Relaxed structures from a DFT study of Ru on Ti's site in BaTiO3 (R3m)

They can include metastable forms and reference structures, such as a clean host or a free molecule. Learned potentials proposed many of the starting structures, and made any amorphous part.

A periodic cell (Ba26O78RuTi25, charge +4), relaxed in r2SCAN:
130
Lattice="-2.8399 11.4772 -4.6628 -8.5196 -1.6396 -9.3255 -5.6797 6.5584 9.3255" pbc="T T T"
O -9.921 4.152 -11.501
O -10.039 9.102 -11.449
Ru -11.363 9.865 -10.383
Ba -8.508 -1.605 -9.272
O -11.369 8.343 -9.275
O -12.691 10.633 -9.288
O -10.04 10.629 -9.288
O -8.536 3.295 -9.178
O -9.983 5.827 -9.169
Ba -8.486 8.211 -9.238
O -7.164 10.689 -9.172
O -14.18 13.133 -9.2
Ti -8.487 1.77 -8.182
Ti -11.368 6.414 -8.043
Ti -8.369 11.589 -8.041
O -7.125 2.473 -6.856
O -11.364 4.959 -6.88
Ba -8.511 4.95 -6.916
O -12.793 7.443 -6.86
O -9.944 7.436 -6.866
O -8.551 9.841 -6.866
Ba -11.364 9.866 -6.887
Ba -5.678 9.87 -6.935
O -12.75 12.32 -6.881
O -9.969 12.314 -6.869
O -8.536 -0.079 -6.788
O -9.97 2.484 -6.841
O -5.696 4.899 -6.836
O -7.137 7.422 -6.845
Ti -8.547 8.212 -5.873
Ti -11.343 13.14 -5.875
Ti -11.367 3.195 -5.782
Ti -5.672 3.31 -5.843
Ba -8.512 1.703 -4.569
Ba -11.366 6.58 -4.578
Ba -5.699 6.567 -4.601
Ba -14.202 11.503 -4.586
Ba -8.532 11.515 -4.59
O -5.712 1.611 -4.51
O -9.923 4.145 -4.517
O -7.138 4.136 -4.508
O -4.249 4.127 -4.514
O -8.536 6.564 -4.521
O -4.255 9.043 -4.513
O -12.753 9.068 -4.517
O -9.965 9.059 -4.513
O -7.088 9.058 -4.528
O -11.359 11.477 -4.517
O -5.67 11.451 -4.479
O -15.597 13.98 -4.486
O -12.796 13.968 -4.538
O -9.915 13.972 -4.526
Ti -14.127 14.751 -3.556
Ti -8.531 4.949 -3.531
Ti -2.838 4.957 -3.538
Ti -5.794 9.839 -3.517
Ti -11.357 9.865 -3.533
Ba -11.371 3.331 -2.26
Ba -5.671 3.333 -2.267
Ba -14.18 8.24 -2.285
Ba -8.545 8.213 -2.266
Ba -11.346 13.145 -2.272
Ba -5.723 13.146 -2.257
O -4.277 0.833 -2.212
O -8.52 3.271 -2.185
O -2.836 3.262 -2.164
O -12.774 5.782 -2.163
O -9.978 5.779 -2.168
O -7.074 5.8 -2.18
O -4.284 5.794 -2.178
O -11.372 8.199 -2.163
O -5.668 8.23 -2.19
Ba -2.845 8.186 -2.249
O -12.809 10.723 -2.177
O -9.895 10.703 -2.175
O -7.086 10.679 -2.189
O -8.51 13.109 -2.17
O -14.21 13.152 -2.178
O -12.785 15.609 -2.181
O -4.165 10.733 -2.128
Ti -11.36 6.585 -1.187
Ti -5.688 6.591 -1.196
Ti -14.194 11.529 -1.215
Ti -8.537 11.502 -1.183
Ti -2.737 1.73 -1.116
Ba -2.857 4.941 0.059
Ba -8.512 4.956 0.051
Ba -5.719 9.84 0.095
Ba -11.346 9.873 0.055
Ba -8.557 14.79 0.067
O -4.29 2.491 0.16
O -1.431 2.479 0.153
O -11.375 4.918 0.181
O -5.674 4.925 0.155
O -12.843 7.421 0.19
O -9.926 7.425 0.16
O -7.126 7.427 0.151
O -4.233 7.46 0.157
O -8.515 9.842 0.156
O -12.757 12.341 0.155
O -9.949 12.335 0.153
O -7.023 12.343 0.155
O -11.366 14.752 0.161
Ti -5.691 3.303 1.125
Ti -8.525 8.222 1.135
Ti -11.367 13.14 1.131
Ti -5.825 13.198 1.315
Ba -11.32 6.607 2.402
Ba -5.703 6.569 2.398
Ba -8.547 11.497 2.401
O -5.66 11.506 2.45
O -7.073 13.955 2.437
O -7.142 4.137 2.483
O -4.227 4.146 2.496
O -8.529 6.559 2.488
O -9.983 9.055 2.492
O -7.065 9.074 2.484
O -9.904 13.98 2.504
O -8.518 16.384 2.501
Ti -8.522 4.949 3.466
Ti -5.677 9.861 3.473
Ti -8.628 14.849 3.56
Ba -8.496 8.239 4.722
O -7.088 5.785 4.823
O -4.288 5.778 4.815
O -5.674 8.205 4.806
O -7.119 10.708 4.807
O -8.513 13.113 4.815
Ti -5.677 6.594 5.794
O -7.134 7.419 7.166

A periodic cell (Ba26O78RuTi25, charge -1, atomic moments summing to 1 μB), relaxed in r2SCAN with forces of up to 0.11 eV/Å left:
130
Lattice="-2.8399 11.4772 -4.6628 -8.5196 -1.6396 -9.3255 -5.6797 6.5584 9.3255" pbc="T T T"
Ba -11.361 9.847 -13.736
O -9.928 4.117 -11.359
O -9.915 9.016 -11.412
Ru -11.364 9.845 -10.242
Ba -8.535 8.199 -9.117
O -8.52 3.276 -9.04
O -9.962 5.745 -9.018
O -11.366 8.138 -9.013
O -12.81 10.686 -9.032
O -9.919 10.687 -9.033
O -7.134 10.68 -9.02
O -14.208 13.109 -9.021
Ti -8.522 1.582 -7.992
Ti -11.361 6.559 -8.019
Ti -8.512 11.495 -8.011
O -8.523 0.081 -6.795
Ba -8.526 4.916 -6.79
Ba -11.358 9.84 -6.774
Ba -5.687 9.843 -6.771
O -9.979 2.496 -6.696
O -7.071 2.5 -6.698
O -11.373 4.901 -6.684
O -5.679 4.909 -6.687
O -12.81 7.397 -6.685
O -9.916 7.396 -6.681
O -7.124 7.398 -6.69
O -8.525 9.82 -6.694
O -12.763 12.31 -6.698
O -9.973 12.314 -6.694
Ti -11.367 3.276 -5.695
Ti -5.684 3.284 -5.695
Ti -8.508 8.21 -5.688
Ti -11.383 13.13 -5.685
Ba -8.523 1.638 -4.463
Ba -8.521 11.476 -4.452
O -5.684 1.634 -4.363
O -9.919 4.116 -4.356
O -7.128 4.118 -4.355
O -4.239 4.13 -4.358
O -8.521 6.536 -4.358
Ba -11.358 6.562 -4.447
Ba -5.687 6.574 -4.448
O -12.76 9.036 -4.36
O -9.967 9.039 -4.36
O -7.082 9.039 -4.361
O -4.281 9.033 -4.368
Ba -14.201 11.493 -4.436
O -11.364 11.451 -4.361
O -5.7 11.468 -4.386
O -15.603 13.95 -4.37
O -12.802 13.951 -4.367
O -9.92 13.952 -4.356
Ti -8.527 4.926 -3.363
Ti -2.842 4.925 -3.363
Ti -11.367 9.835 -3.36
Ti -5.646 9.866 -3.337
Ti -14.245 14.778 -3.328
Ba -11.362 3.289 -2.106
Ba -5.685 3.285 -2.118
Ba -14.203 8.209 -2.105
Ba -8.518 8.203 -2.126
Ba -2.836 8.224 -2.101
O -4.293 10.656 -2.086
Ba -11.38 13.119 -2.125
Ba -5.66 13.112 -2.114
O -4.255 0.842 -2.047
O -8.524 3.254 -2.03
O -2.855 3.26 -2.038
O -12.764 5.758 -2.03
O -9.961 5.76 -2.035
O -7.079 5.752 -2.02
O -4.285 5.76 -2.024
O -11.352 8.178 -2.04
O -5.691 8.167 -2.027
O -12.802 10.668 -2.032
O -9.92 10.68 -2.024
O -7.132 10.682 -2.023
O -14.196 13.082 -2.025
O -8.524 13.099 -2.023
O -12.754 15.6 -2.025
Ti -2.828 1.644 -1.026
Ti -11.373 6.557 -1.027
Ti -5.674 6.564 -1.029
Ti -14.212 11.448 -1.014
Ti -8.527 11.485 -1.036
Ba -8.533 4.917 0.21
Ba -2.83 4.921 0.215
Ba -11.377 9.839 0.21
Ba -5.674 9.844 0.207
Ba -8.526 14.763 0.216
O -4.29 2.476 0.308
O -1.422 2.487 0.264
O -11.349 4.906 0.281
O -5.687 4.892 0.311
O -12.788 7.406 0.267
O -9.918 7.4 0.31
O -7.128 7.399 0.312
O -4.253 7.383 0.308
O -8.52 9.82 0.308
O -12.755 12.322 0.308
O -9.964 12.319 0.307
O -7.075 12.318 0.308
O -11.367 14.74 0.308
Ti -5.682 3.279 1.296
Ti -8.526 8.203 1.294
Ti -11.367 13.119 1.299
Ti -5.695 13.13 1.314
Ba -11.387 6.555 2.548
Ba -5.683 6.562 2.548
Ba -8.526 11.484 2.546
O -7.13 4.12 2.643
O -4.245 4.115 2.639
O -8.525 6.541 2.64
O -9.965 9.04 2.638
O -7.079 9.041 2.64
O -5.682 11.459 2.636
O -9.914 13.959 2.636
O -7.118 13.952 2.625
O -8.524 16.377 2.641
Ti -8.525 4.927 3.631
Ti -5.683 9.843 3.628
Ti -8.526 14.767 3.636
Ba -8.526 8.209 4.877
O -7.083 5.761 4.975
O -4.294 5.761 4.973
O -5.687 8.181 4.971
O -7.127 10.681 4.967
O -8.523 13.104 4.971
Ti -5.684 6.566 5.962
O -7.129 7.397 7.296

A periodic cell (Ba26O78RuTi25, charge +1, atomic moments summing to 2.8 μB), relaxed in r2SCAN with forces of up to 0.14 eV/Å left:
130
Lattice="-2.8399 11.4772 -4.6628 -8.5196 -1.6396 -9.3255 -5.6797 6.5584 9.3255" pbc="T T T"
Ba -11.357 9.839 -13.954
O -9.916 4.12 -11.557
O -9.984 9.045 -11.527
Ru -11.361 9.841 -10.449
Ba -8.511 8.197 -9.314
O -8.523 3.256 -9.228
O -9.97 5.765 -9.221
O -11.362 8.205 -9.237
O -12.78 10.661 -9.235
O -9.941 10.659 -9.236
O -7.136 10.672 -9.22
O -14.193 13.088 -9.226
Ti -8.521 1.67 -8.251
Ti -11.363 6.515 -8.207
Ti -8.48 11.498 -8.206
Ba -8.513 4.924 -6.988
Ba -11.359 9.836 -6.964
Ba -5.673 9.834 -6.992
O -8.524 -0.041 -6.863
O -9.962 2.479 -6.894
O -7.083 2.474 -6.894
O -11.359 4.909 -6.912
O -5.681 4.89 -6.896
O -12.798 7.396 -6.897
O -9.92 7.396 -6.899
O -7.124 7.394 -6.896
O -8.525 9.814 -6.898
O -12.752 12.309 -6.899
O -9.962 12.308 -6.898
Ti -11.359 3.274 -5.908
Ti -5.68 3.279 -5.913
Ti -8.526 8.193 -5.916
Ti -11.351 13.116 -5.917
Ba -11.361 6.561 -4.654
Ba -5.677 6.556 -4.661
Ba -14.195 11.475 -4.658
Ba -8.523 11.477 -4.657
O -5.685 1.605 -4.557
Ba -8.517 1.651 -4.649
O -9.915 4.119 -4.571
O -7.126 4.114 -4.565
O -4.236 4.115 -4.565
O -8.52 6.539 -4.569
O -12.751 9.035 -4.563
O -9.964 9.033 -4.561
O -7.076 9.034 -4.567
O -4.285 9.035 -4.559
O -11.359 11.452 -4.564
O -5.686 11.45 -4.558
O -15.589 13.949 -4.56
O -12.802 13.953 -4.567
O -9.917 13.951 -4.568
Ti -8.518 4.926 -3.583
Ti -2.836 4.92 -3.585
Ti -11.358 9.835 -3.572
Ti -5.708 9.822 -3.587
Ti -14.171 14.743 -3.59
Ba -11.355 3.288 -2.326
Ba -5.676 3.287 -2.33
Ba -14.198 8.196 -2.33
Ba -8.524 8.195 -2.323
Ba -2.842 8.206 -2.323
Ba -11.352 13.115 -2.328
Ba -5.68 13.117 -2.32
O -4.248 0.825 -2.245
O -2.84 3.246 -2.23
O -8.518 3.256 -2.237
O -12.761 5.751 -2.227
O -9.968 5.755 -2.233
O -7.072 5.759 -2.236
O -4.28 5.76 -2.235
O -11.363 8.172 -2.229
O -5.679 8.182 -2.234
O -12.806 10.679 -2.23
O -9.91 10.674 -2.232
O -7.117 10.669 -2.232
O -4.221 10.686 -2.202
O -14.2 13.102 -2.233
O -8.516 13.092 -2.233
O -12.76 15.587 -2.233
Ti -5.68 6.559 -1.253
Ti -14.196 11.488 -1.257
Ti -2.83 1.64 -1.239
Ti -11.363 6.555 -1.243
Ti -8.52 11.472 -1.249
Ba -8.516 4.926 -0.001
Ba -2.846 4.915 -0.004
Ba -11.354 9.838 0.003
Ba -5.69 9.833 0.014
Ba -8.525 14.757 -0.001
O -4.286 2.47 0.097
O -1.399 2.476 0.106
O -11.359 4.892 0.108
O -5.676 4.898 0.094
O -12.81 7.398 0.109
O -9.919 7.394 0.101
O -7.124 7.395 0.097
O -4.23 7.405 0.104
O -8.519 9.814 0.099
O -12.755 12.313 0.099
O -9.958 12.31 0.097
O -7.062 12.315 0.106
O -11.36 14.728 0.098
Ti -5.682 3.281 1.078
Ti -8.524 8.196 1.084
Ti -11.353 13.112 1.081
Ti -5.717 13.139 1.12
Ba -11.363 6.558 2.341
Ba -5.686 6.558 2.335
Ba -8.521 11.473 2.337
O -7.126 4.114 2.429
O -4.231 4.12 2.43
O -8.522 6.531 2.432
O -9.966 9.031 2.431
O -7.073 9.035 2.431
O -5.673 11.458 2.428
O -7.107 13.947 2.417
O -9.903 13.953 2.433
O -8.511 16.369 2.434
Ti -8.518 4.915 3.412
Ti -5.678 9.839 3.416
Ti -8.522 14.764 3.424
Ba -8.513 8.203 4.664
O -7.076 5.752 4.764
O -4.278 5.753 4.758
O -5.678 8.175 4.761
O -7.117 10.675 4.76
O -8.513 13.094 4.757
Ti -5.677 6.56 5.746
O -7.127 7.388 7.101

A periodic cell (Ba26O78RuTi25, charge +3, atomic moments summing to 0.9 μB), relaxed in r2SCAN with forces of up to 0.14 eV/Å left:
130
Lattice="-2.8399 11.4772 -4.6628 -8.5196 -1.6396 -9.3255 -5.6797 6.5584 9.3255" pbc="T T T"
O -9.921 4.142 -11.508
O -10.019 9.084 -11.477
Ru -11.368 9.863 -10.389
Ba -8.5 -1.61 -9.258
Ba -8.506 8.211 -9.257
O -11.37 8.293 -9.251
O -10.061 10.621 -9.294
O -12.732 10.655 -9.258
O -8.531 3.274 -9.179
O -9.973 5.796 -9.174
O -7.17 10.687 -9.175
O -14.194 13.14 -9.2
Ti -8.47 1.739 -8.181
Ti -11.36 6.441 -8.089
Ti -8.374 11.585 -8.043
O -7.12 2.469 -6.863
Ba -8.511 4.944 -6.927
O -11.367 4.962 -6.886
O -12.805 7.433 -6.855
O -9.937 7.43 -6.87
O -8.552 9.841 -6.872
Ba -11.372 9.861 -6.91
Ba -5.673 9.866 -6.942
O -12.75 12.325 -6.878
O -9.971 12.312 -6.873
O -8.537 -0.052 -6.817
O -9.98 2.499 -6.847
O -5.694 4.898 -6.84
O -7.133 7.42 -6.849
Ti -8.548 8.21 -5.88
Ti -11.347 13.138 -5.878
Ti -11.365 3.225 -5.81
Ti -5.669 3.309 -5.848
Ba -8.523 1.687 -4.586
Ba -11.368 6.583 -4.593
Ba -5.691 6.565 -4.611
Ba -14.201 11.506 -4.601
Ba -8.532 11.513 -4.594
O -5.714 1.607 -4.512
O -9.923 4.145 -4.524
O -7.136 4.134 -4.515
O -4.25 4.124 -4.517
O -8.531 6.563 -4.527
O -4.256 9.045 -4.516
O -12.755 9.066 -4.522
O -9.961 9.058 -4.521
O -7.085 9.057 -4.535
O -11.359 11.477 -4.521
O -5.671 11.452 -4.484
O -15.595 13.978 -4.497
O -12.799 13.972 -4.536
O -9.913 13.972 -4.53
Ti -14.141 14.767 -3.556
Ti -8.531 4.948 -3.539
Ti -2.835 4.958 -3.541
Ti -5.777 9.832 -3.533
Ti -11.358 9.863 -3.54
Ba -11.369 3.327 -2.27
Ba -5.671 3.331 -2.273
Ba -14.178 8.235 -2.289
Ba -8.54 8.215 -2.272
Ba -2.833 8.204 -2.255
Ba -11.349 13.143 -2.282
Ba -5.703 13.148 -2.255
O -4.28 0.828 -2.217
O -8.518 3.27 -2.189
O -2.839 3.257 -2.167
O -12.771 5.779 -2.17
O -9.971 5.779 -2.182
O -7.071 5.798 -2.188
O -4.284 5.791 -2.182
O -11.365 8.197 -2.177
O -5.667 8.229 -2.196
O -12.802 10.707 -2.183
O -9.896 10.702 -2.184
O -7.088 10.682 -2.194
O -14.201 13.131 -2.184
O -8.509 13.11 -2.176
O -12.784 15.608 -2.186
O -4.167 10.734 -2.119
Ti -11.356 6.582 -1.197
Ti -5.685 6.59 -1.203
Ti -14.191 11.522 -1.222
Ti -8.531 11.501 -1.193
Ti -2.734 1.726 -1.116
Ba -8.511 4.955 0.046
Ba -11.343 9.87 0.049
O -1.43 2.473 0.142
O -5.673 4.924 0.148
Ba -2.848 4.939 0.052
O -7.125 7.426 0.147
O -4.231 7.451 0.147
Ba -5.704 9.852 0.087
O -12.759 12.335 0.15
O -9.952 12.335 0.148
O -7.034 12.344 0.149
Ba -8.551 14.791 0.058
O -4.289 2.49 0.153
O -11.362 4.917 0.159
O -12.829 7.422 0.166
O -9.925 7.423 0.154
O -8.517 9.842 0.15
O -11.367 14.75 0.155
Ti -5.685 3.303 1.119
Ti -8.52 8.223 1.129
Ti -11.369 13.141 1.123
Ti -5.803 13.202 1.265
Ba -11.336 6.592 2.398
Ba -5.699 6.577 2.391
Ba -8.539 11.5 2.39
O -7.076 13.958 2.434
O -7.142 4.139 2.48
O -4.232 4.149 2.486
O -8.529 6.558 2.486
O -9.983 9.053 2.49
O -7.075 9.068 2.481
O -5.674 11.497 2.46
O -9.904 13.98 2.499
O -8.518 16.383 2.495
Ti -8.523 4.951 3.463
Ti -5.678 9.867 3.46
Ti -8.601 14.837 3.535
Ba -8.496 8.237 4.718
O -7.092 5.781 4.819
O -4.292 5.784 4.808
O -5.682 8.201 4.811
O -7.125 10.703 4.81
O -8.513 13.111 4.808
Ti -5.676 6.597 5.79
O -7.135 7.413 7.163

A periodic cell (Ba12O36RuTi11, charge -1, atomic moments summing to 1 μB), relaxed in r2SCAN with forces of up to 0.14 eV/Å left:
60
Lattice="-5.6797 6.5584 -4.6628 2.8399 8.198 4.6628 5.6797 6.5584 -4.6628" pbc="T T T"
Ba -0.03 13.084 -9.264
Ba -0.029 9.816 -6.952
O -1.466 12.231 -6.95
O 1.457 12.216 -6.985
O -2.861 9.774 -6.893
O 2.828 9.765 -6.889
O -0.015 14.75 -6.942
O 1.424 17.189 -6.899
Ru -0.032 13.073 -5.77
O -2.844 6.501 -4.58
Ba -0.03 6.509 -4.623
O 2.813 6.498 -4.553
O -4.288 9.001 -4.576
O 1.386 8.976 -4.553
O 4.256 9.002 -4.558
Ba -2.865 11.441 -4.64
O -0.013 11.4 -4.554
Ba 2.815 11.442 -4.623
O 1.415 13.92 -4.558
O 4.215 13.922 -4.551
O 2.811 16.342 -4.554
O 1.376 18.813 -4.582
O -1.418 8.993 -4.548
Ti -0.03 9.777 -3.515
Ti 5.643 9.769 -3.499
Ti 2.812 14.715 -3.525
Ba -0.026 3.246 -2.296
Ba -2.878 8.148 -2.29
Ba 2.833 8.152 -2.281
Ba -0.026 13.074 -2.281
Ba 5.645 13.072 -2.292
O -1.412 5.715 -2.225
O 1.364 5.72 -2.221
O -0.019 8.144 -2.221
O -1.469 10.625 -2.234
O 1.418 10.627 -2.235
O 4.214 10.647 -2.237
O -2.865 13.061 -2.216
O 2.808 13.077 -2.238
O -1.43 15.552 -2.218
O 1.376 15.565 -2.229
O 4.248 15.555 -2.224
Ti -0.031 6.487 -1.192
Ti -2.868 11.439 -1.201
Ti 2.789 11.458 -1.165
Ti -0.044 16.35 -1.199
Ti 5.648 16.354 -1.205
Ba -0.024 9.801 0.034
Ba 5.642 9.807 0.024
O -0.022 4.883 0.099
O 1.407 7.362 0.122
O 4.184 7.377 0.127
O 2.808 9.791 0.112
O -1.418 12.252 0.079
O 1.41 12.255 0.074
O 4.254 12.27 0.104
Ti 2.813 8.15 1.124
Ti 5.686 13.089 1.149
Ti -0.099 13.105 1.168
O 1.368 8.993 2.457

A periodic cell (Ba26O78RuTi25, charge -1, atomic moments summing to 1 μB), relaxed in r2SCAN with forces of up to 0.11 eV/Å left:
130
Lattice="-2.8399 11.4772 -4.6628 -8.5196 -1.6396 -9.3255 -5.6797 6.5584 9.3255" pbc="T T T"
Ba -11.364 9.83 -13.924
O -9.886 8.978 -11.645
O -9.932 4.105 -11.539
Ru -11.375 9.833 -10.433
Ba -8.536 8.196 -9.316
O -8.526 3.246 -9.209
O -9.969 5.741 -9.21
O -11.364 8.161 -9.218
O -12.85 10.689 -9.208
O -9.919 10.667 -9.222
O -7.127 10.668 -9.208
O -14.22 13.109 -9.214
Ti -8.526 1.591 -8.192
Ti -11.368 6.538 -8.2
Ti -8.529 11.482 -8.2
Ba -8.529 4.908 -6.976
Ba -11.369 9.843 -6.963
Ba -5.69 9.832 -6.963
O -8.52 0.023 -6.937
O -9.982 2.485 -6.876
O -7.08 2.472 -6.874
O -11.372 4.904 -6.884
O -5.691 4.89 -6.875
O -12.815 7.395 -6.876
O -9.928 7.393 -6.882
O -7.137 7.389 -6.883
O -8.534 9.809 -6.888
O -12.772 12.309 -6.885
O -9.977 12.308 -6.874
Ti -11.372 3.264 -5.88
Ti -5.689 3.276 -5.887
Ti -8.519 8.197 -5.881
Ti -11.399 13.129 -5.868
Ba -8.532 1.627 -4.638
O -8.527 6.528 -4.552
Ba -11.366 6.557 -4.637
Ba -5.69 6.563 -4.642
O -9.974 9.027 -4.552
O -7.089 9.025 -4.553
O -4.293 9.012 -4.574
Ba -14.205 11.491 -4.632
Ba -8.53 11.47 -4.641
O -5.696 11.452 -4.556
O -15.604 13.927 -4.583
O -12.786 13.935 -4.567
O -5.692 1.608 -4.545
O -9.925 4.111 -4.547
O -7.133 4.107 -4.545
O -4.246 4.111 -4.54
O -12.767 9.029 -4.549
O -11.367 11.439 -4.548
O -9.916 13.951 -4.545
Ti -8.533 4.915 -3.554
Ti -2.845 4.92 -3.553
Ti -11.369 9.828 -3.547
Ti -5.655 9.848 -3.534
Ti -14.264 14.782 -3.513
Ba -11.368 3.278 -2.291
Ba -5.692 3.271 -2.304
Ba -14.206 8.196 -2.297
Ba -8.527 8.197 -2.314
Ba -2.842 8.221 -2.304
O -4.29 10.632 -2.278
Ba -11.381 13.115 -2.319
Ba -5.668 13.1 -2.295
O -4.252 0.826 -2.225
O -2.854 3.247 -2.212
O -8.526 3.253 -2.223
O -12.767 5.75 -2.217
O -7.082 5.748 -2.213
O -9.964 5.755 -2.227
O -4.29 5.752 -2.21
O -11.361 8.169 -2.224
O -5.69 8.163 -2.213
O -12.81 10.656 -2.216
O -9.931 10.669 -2.214
O -7.149 10.666 -2.217
O -14.197 13.063 -2.218
O -8.53 13.092 -2.214
O -12.744 15.587 -2.222
Ti -2.845 1.632 -1.22
Ti -11.375 6.545 -1.218
Ti -5.686 6.552 -1.225
Ti -14.211 11.455 -1.211
Ti -8.525 11.477 -1.223
Ba -8.537 4.909 0.025
Ba -2.84 4.907 0.029
Ba -11.377 9.83 0.02
Ba -5.684 9.844 0.017
Ba -8.533 14.754 0.027
O -4.289 2.467 0.124
O -1.412 2.465 0.108
O -11.348 4.899 0.081
O -5.685 4.892 0.12
O -12.796 7.393 0.092
O -9.923 7.391 0.121
O -7.13 7.395 0.121
O -4.243 7.395 0.119
O -8.53 9.811 0.122
O -12.767 12.31 0.119
O -9.981 12.307 0.115
O -7.106 12.309 0.112
O -11.374 14.73 0.115
Ti -5.689 3.275 1.109
Ti -8.531 8.194 1.106
Ti -11.366 13.115 1.104
Ti -5.697 13.117 1.113
Ba -11.386 6.538 2.359
Ba -5.691 6.556 2.357
Ba -8.534 11.48 2.356
O -9.928 13.943 2.439
O -7.138 13.941 2.432
O -8.53 16.372 2.446
O -7.125 4.114 2.455
O -4.245 4.113 2.451
O -8.527 6.535 2.451
O -9.973 9.028 2.454
O -7.087 9.034 2.453
O -5.695 11.452 2.45
Ti -8.536 4.919 3.442
Ti -5.69 9.838 3.441
Ti -8.525 14.762 3.442
Ba -8.528 8.196 4.691
O -7.083 5.753 4.785
O -4.295 5.759 4.781
O -5.693 8.173 4.784
O -7.134 10.671 4.783
O -8.53 13.088 4.783
Ti -5.689 6.555 5.773
O -7.134 7.387 7.118

A periodic cell (Ba12O36RuTi11, charge +4), relaxed in HSE06 with forces of up to 0.13 eV/Å left:
60
Lattice="-5.6797 6.5584 -4.6628 2.8399 8.198 4.6628 5.6797 6.5584 -4.6628" pbc="T T T"
O -2.844 9.809 -6.881
O 1.431 17.224 -6.913
O 2.845 9.796 -6.85
O -1.303 12.362 -6.812
O 1.3 12.366 -6.811
O -0.011 14.61 -6.82
Ti 2.843 8.35 -5.761
Ru -0.004 13.113 -5.771
O 0.01 11.607 -4.688
O -1.298 13.852 -4.683
O 1.292 13.874 -4.699
O 1.422 9.034 -4.593
O 4.258 9.023 -4.584
Ba -2.845 11.455 -4.646
Ba 2.853 11.506 -4.637
O 4.201 13.969 -4.564
O 2.821 16.333 -4.559
O 1.39 18.875 -4.552
O -2.836 6.522 -4.529
O 2.845 6.513 -4.533
O -1.341 9.075 -4.539
Ti 5.709 9.934 -3.622
Ti 3.031 14.867 -3.461
Ti -0.039 9.665 -3.429
Ba -2.838 8.212 -2.318
O 0.008 8.215 -2.276
Ba 2.828 8.204 -2.3
O -1.424 10.674 -2.262
O 1.451 10.674 -2.274
O 4.238 10.653 -2.262
Ba 0 13.124 -2.304
O 2.823 13.067 -2.268
Ba 5.69 13.135 -2.322
O 4.255 15.58 -2.275
Ba 2.829 18.019 -2.337
O -1.381 5.769 -2.214
O 1.377 5.774 -2.218
O -2.816 13.054 -2.228
O -1.377 15.571 -2.239
O 1.376 15.583 -2.24
Ti 0.002 6.486 -1.257
Ti -2.847 11.49 -1.278
Ti 2.844 11.468 -1.338
Ti -0.003 16.374 -1.308
Ba -0.002 9.872 0.005
Ba 5.684 9.866 0.014
Ba -2.838 14.748 -0.009
Ba 2.843 14.738 -0.02
O 1.344 2.495 0.139
O -0.005 4.91 0.071
O 1.485 7.392 0.111
O 2.865 9.762 0.1
O -1.376 12.318 0.132
O 1.398 12.306 0.078
O 4.287 12.303 0.066
Ti 0.065 13.093 0.999
Ti 5.623 13.075 0.996
Ti 2.656 8.311 1.198
Ba 2.858 11.471 2.31
O 1.43 9.016 2.392

A periodic cell (Ba12O36RuTi11, charge +3, net moment 1 μB), relaxed in HSE06 with forces of up to 0.13 eV/Å left:
60
Lattice="-5.6797 6.5584 -4.6628 2.8399 8.198 4.6628 5.6797 6.5584 -4.6628" pbc="T T T"
Ba 0.004 9.845 -6.991
O -2.834 9.818 -6.886
O 2.861 9.774 -6.855
O 1.442 17.226 -6.908
O 1.343 12.343 -6.839
O -1.288 12.355 -6.795
O 0.001 14.646 -6.847
Ti 2.851 8.32 -5.79
Ru 0.007 13.113 -5.771
Ba -5.669 6.555 -4.655
Ba 2.843 11.501 -4.653
O -1.336 13.881 -4.652
O 1.296 13.862 -4.691
O 1.432 9.014 -4.597
O 4.276 9.02 -4.586
Ba -2.828 11.473 -4.647
O 0.017 11.542 -4.642
O 4.204 13.969 -4.563
O 2.825 16.326 -4.552
O -2.827 6.531 -4.549
O 2.858 6.505 -4.533
O -1.339 9.065 -4.546
O 1.393 18.871 -4.548
Ti 5.712 9.903 -3.632
Ti -0.027 9.702 -3.478
Ti 3.027 14.861 -3.465
Ba -2.848 8.203 -2.323
O 0.016 8.221 -2.281
Ba 2.853 8.202 -2.301
O 1.46 10.674 -2.264
O 4.236 10.669 -2.26
Ba -0.005 13.115 -2.332
O 2.824 13.077 -2.264
Ba 5.7 13.126 -2.333
O 4.268 15.573 -2.272
O -1.372 5.776 -2.22
O 1.385 5.776 -2.221
O -1.431 10.669 -2.249
O -2.82 13.054 -2.22
O -1.371 15.582 -2.242
O 1.386 15.587 -2.245
Ti 0.01 6.505 -1.27
Ti -2.845 11.484 -1.284
Ti 2.846 11.471 -1.336
Ti 0.002 16.379 -1.315
Ba 5.682 9.837 -0.008
Ba 0.006 9.873 -0.01
Ba 2.846 14.74 -0.017
O 1.365 2.502 0.117
O 0.001 4.904 0.074
O 1.48 7.399 0.106
O 2.854 9.78 0.103
O -1.373 12.319 0.131
O 1.395 12.316 0.091
O 4.29 12.303 0.068
Ti 0.046 13.117 1.002
Ti 5.631 13.064 0.998
Ti 2.688 8.297 1.166
Ba 2.856 11.475 2.31
O 1.442 9.008 2.39
